With GLLB-SC, we obtain for BaSrZr2O6 in P4/mmm (at 4.5 GPa) a calculated band gap of 6.35 eV.
Calculations on AgInPb$_2$ in P$\bar{6}$m2 with DFT-PBEsol yield a calculated band gap of 0.00 eV.
Calculations on Fe5Co4Ni in R-3m (+2.25% biaxial strain in the (0001) plane) with DFT-PBEsol yield a calculated band gap of 0.00 eV.
With PBEsol0, we obtain for Al2SeS in P-6m2 a calculated band gap of 2.64 eV.
Calculations on ordered Nb$_{0.5}$Ta$_{0.5}$C in P4/mmm (same cell size and shape as ZrTaC$_2$) with DFT (LDA) yield a calculated band gap of 0.00 eV.
With DFT (LDA), we obtain for ordered Ge$_{0.3}$Si$_{0.7}$ in R3m (under biaxial strain of +2% in the (0001) plane, other dimensions fixed) a calculated band gap of 0.39 eV. Experiment gives Ge0.3Si0.7 (alloy, amorphous) an optical gap of 1.5 eV (film, hydrogenated (a-Si1-xGex:H)).
With hybrid DFT (HSE06), we obtain for a two-dimensional structure of ordered W$_{0.5}$Mo$_{0.5}$S$_2$ (uniaxially strained in-plane by +1%, normal to a shortest lattice vector) a calculated band gap of 2.31 eV.
Calculations on 8H-SiC in P63mc (+1% uniaxial strain along [1-100], other dimensions held) with GLLB-SC yield a calculated band gap of 2.99 eV. As measured, unstrained SiC (8H, P63mc) has a band gap of 2.86 eV (indirect, exciton gap).
Calculations on indium(I) fluoride in Fm$\bar{3}$m with DFT (LDA) yield a calculated band gap of 0.50 eV.
With DFT-PBE, we obtain for NiPt in Pm$\bar{3}$m a calculated band gap of 0.00 eV. Experimentally, Pt0.5Ni0.5 (alloy, disordered fcc, Fm-3m) has a band gap of 0 eV (a metal, no gap).
Calculations on Cd$_3$F$_2$Br$_2$Cl$_2$ in Fmmm (-1% [010] uniaxial strain) with revPBE+D3 yield a calculated band gap of 2.18 eV.
With DFT (LDA), we obtain for ordered Rb$_{0.5}$Li$_{0.5}$O$_4$Br in R3m a calculated band gap of 1.97 eV.
Calculations on SnSi3O8 in C2/m (on the lattice of GeSi3O8) with DFT-PBE yield a calculated band gap of 4.07 eV.
With DFT-PBE, we obtain for Sr$_2$TiSnO$_6$ in P4/mmm (at 4 GPa) a calculated band gap of 2.98 eV.
With rSCAN, we obtain for Hf$_2$ZrWSi$_4$ in Pmmm (at 12 GPa) a calculated band gap of 0.00 eV.
With DFT (r2SCAN), we obtain for Ag$_3$Zn in Pm$\bar{3}$m a calculated band gap of 0.00 eV.
Calculations on lithium bromide in P6$_3$mc (same cell size and shape as LiCl) with PBE0@PBE yield a calculated band gap of 7.43 eV. Measurements on unstrained LiBr (Fm-3m) find a band gap of 7.6 eV.
Calculations on Cu$_3$S$_4$ in Fd$\bar{3}$m with DFT-PBEsol yield a calculated band gap of 0.00 eV.
With DFT (r2SCAN), we obtain for GeSi$_2$N$_4$ in Pm a calculated band gap of 4.22 eV.
With AM05, we obtain for Ca$_2$ZrRuO$_6$ in P4/mmm (remark: not the ground state) a calculated band gap of 0.00 eV.
Calculations on ordered SbTe$_{0.5}$Se$_{0.5}$ in P3m1 with PBE+D3(BJ) (remark: doubtful: the gap is so narrow that the bands may be crossed or inverted) yield a calculated band gap of 0.06 eV.
With DFT-PBEsol, we obtain for CdPbS$_2$ in P3m1 a calculated band gap of 1.08 eV.
With WC, we obtain for Ca$_2$TiSnO$_6$ in P4mm a calculated band gap of 2.09 eV.
Calculations on t-hafnium(IV) oxide with DFT-PBE yield a calculated band gap of 4.68 eV. As measured, HfO2 (monoclinic, P21/c) has a band gap of 5.8 eV.